Task: estimate the DFT (PBE) result for PdNi (No. 166) (ε_biax = -1.5% in the (0001) plane).
Answer: strain normal to the (0001) plane 1.133 %

Q: What does DFT (PBE) give for TaNb5P6 (No. 44)?
A: The density of states within about 0.4 eV of the Fermi level is 0.257 states/eV per atom.

Task: estimate the DFT (LDA) result for YGa2AlN4 (Pm) (-2.4% biaxial strain in the (001) plane, other dimensions held).
Answer: energy relative to the unstrained cell 17.94 meV/atom and mean in-plane stress, positive in tension -10.02 GPa

Task: estimate the DFT (r2SCAN) result for orthorhombic perovskite sodium zinc fluoride.
Answer: formation energy -2.79 eV per atom
Experiment gives NaZnF3 (Pnma) a formation enthalpy of -1341 kJ/mol (powder, 298 K, quantitative DTA of the reaction NaF + ZnF2).

Task: estimate the DFT (PBEsol) result for BaMgBiCl (No. 129) (pressurized to 1.5 GPa).
Answer: change in volume -5.103 %

Q: What does DFT (PBE) give for ordered CuIn0.5Al0.5S2 (No. 82) ((001)-plane biaxial strain: +2%, cell clamped out of plane)?
A: The energy relative to the unstrained cell is 7.010 meV/atom and the mean in-plane stress, positive in tension is 2.790 GPa.

Q: What does MACE-MPA-0 (machine-learned potential) give for nickel diarsenide (No. 225)?
A: The lowest optical phonon at the zone centre (negative if imaginary) is 129.9 cm⁻¹.

Q: What does DFT (PBE) give for LuSi2NbO8 (I-4m2) (remark: doubtful: it includes the strain energy of another functional's geometry)?
A: The formation energy is -2.89 eV per atom.

Task: estimate the LAK result for CSi2O6 (No. 5) (remark: doubtful: it includes the strain energy of another functional's geometry).
Answer: formation energy -2.33 eV per atom

Q: What does r2SCAN+D4 give for zinc-blende BeS (F-43m)?
A: The volume is 14.3 Å³ per atom.

Q: What does DFT (PBE) give for a two-dimensional (2D) nanosheet of Sb2SeTe2?
A: The mean in-plane Young's modulus of the sheet is 62.28 N/m.

Task: estimate the GW (G₀W₀@PBE) result for KSnP (No. 186).
Answer: computed band gap 1.41 eV

Q: What does DFT (PBE) give for Sr2TiMoO6 (No. 123)?
A: The formation energy is -2.80 eV per atom.

Q: What does DFT (LDA) give for SrZrZn4Si4 (No. 99) (remark: doubtful)?
A: The density of states within about 0.2 eV of the Fermi level is 0.302 states/eV per atom.

Q: What does DFT (PBE) give for molybdenum phosphide (No. 194) (uniaxial strain ε = +3% along [1-100])?
A: The energy relative to the unstrained cell is 10.39 meV/atom and the uniaxial stress, positive in tension is 7.554 GPa.

Q: What does DFT (LDA) give for ordered Zr0.5Ti0.5Si (No. 26) (under uniaxial strain of +2% in the [001] direction, other dimensions fixed)?
A: The density of states within about 0.2 eV of the Fermi level is 0.326 states/eV per atom.